r2SCAN+rVV10 run on KLaSiSe4 (space group P21, monoclinic) finished: cell volume per atom = 28.8 Å³ per atom
r2SCAN run on Ce2ZrN3 (space group Immm) finished: cell volume per atom = 14.6 Å³ per atom
r2SCAN run on Li2CdTiO4 (space group I-4m2) finished: cell volume per atom = 10.8 Å³ per atom
r2SCAN+U run on NiO(OH) (space group Cm) finished: cell volume per atom = 8.2 Å³ per atom
r2SCAN run on zirconium chromium arsenide Zr16CrAs15 (space group Im-3m, cubic) finished: cell volume per atom = 20.4 Å³ per atom
r2SCAN run on Cu2PSe3 (space group C2/m) finished: cell volume per atom = 20.9 Å³ per atom
r2SCAN+U+rVV10 run on thallium barium oxide Tl2BaO2 (space group R-3m, rhombohedral) finished: cell volume per atom = 22.2 Å³ per atom
LDA run on Ti6C5 (space group C2/m) finished: cell volume per atom = 10.6 Å³ per atom
r2SCAN run on BaZn(SeO3)2 (space group P21/c, monoclinic) finished: cell volume per atom = 17.7 Å³ per atom
r2SCAN+rVV10 run on niobium vanadium selenide Nb3VSe6 (space group P6322, hexagonal) finished: cell volume per atom = 20.0 Å³ per atom
r2SCAN+rVV10 run on thallium hafnium telluride Tl2HfTe3 (space group P21/m, monoclinic) finished: cell volume per atom = 33.1 Å³ per atom
r2SCAN run on praseodymium zirconium oxide Pr2Zr2O7 (space group Fd-3m, cubic) finished: cell volume per atom = 14.1 Å³ per atom
r2SCAN0 run on AgMg15Si8O32 (space group C2/m, monoclinic) finished: cell volume per atom = 9.3 Å³ per atom
r2SCAN run on Cr-Al compound Cr3Al (space group Pm-3n, cubic), without spin polarization finished: cell volume per atom = 11.9 Å³ per atom
PBEsol run on NbNi2Se3 (space group P21/m) finished: cell volume per atom = 19.0 Å³ per atom
r2SCAN run on Ca7PbMo8O32 (space group I-4) finished: cell volume per atom = 13.2 Å³ per atom
HSE06+D3 run on lead cadmium oxide Pb15CdO16 (space group Cm, monoclinic) finished: cell volume per atom = 18.4 Å³ per atom
r2SCAN+rVV10 run on RbC3O3 (space group C2/m, monoclinic) finished: cell volume per atom = 13.3 Å³ per atom; vs experimental value: volume 13.95 Å³/atom (223 K, diffraction)
r2SCAN run on Y2Ru2Si (space group C2/c) finished: cell volume per atom = 19.6 Å³ per atom
r2SCAN run on SrRhGa4Ge2 (space group P4/mmm) finished: cell volume per atom = 19.3 Å³ per atom
r2SCAN run on Sr2Pt4Si2As (space group I-4m2, tetragonal) finished: cell volume per atom = 19.9 Å³ per atom
r2SCAN run on Ca4Al6O12Te (space group I-43m) finished: cell volume per atom = 16.7 Å³ per atom
r2SCAN run on Cr-Co compound CrCo (space group P4/mmm, tetragonal) finished: cell volume per atom = 11.9 Å³ per atom
r2SCAN run on lanthanum copper selenide LaCuSe2 (space group P21/c, monoclinic) finished: cell volume per atom = 23.4 Å³ per atom; vs experimental value: volume 23.06 Å³/atom (diffraction)
r2SCAN run on lanthanum zinc gallium carbide La2ZnGaC2 (space group Cm, monoclinic) finished: cell volume per atom = 20.4 Å³ per atom
r2SCAN run on thorium ruthenium silicide ThRu2Si2 (space group I4/mmm, tetragonal) finished: cell volume per atom = 17.3 Å³ per atom
r2SCAN run on Hf-Nb-Mo compound HfNb6Mo2 (space group C2/m, monoclinic) finished: cell volume per atom = 17.8 Å³ per atom
PBEsol run on HfTiW4 (space group F-43m) finished: cell volume per atom = 17.4 Å³ per atom
r2SCAN+rVV10 run on LiHoS2 (space group R-3m) finished: cell volume per atom = 19.8 Å³ per atom
optB86b-vdW run on potassium dysprosium telluride KDyTe2 (space group R-3m, rhombohedral) finished: cell volume per atom = 34.8 Å³ per atom
r2SCAN+rVV10 run on zinc hafnium fluoride ZnHfF6 (space group Fm-3m, cubic) finished: cell volume per atom = 16.1 Å³ per atom
r2SCAN run on CuMoO4-III (space group P-1) finished: cell volume per atom = 11.1 Å³ per atom; vs experimental value: volume 11.13 Å³/atom (diffraction)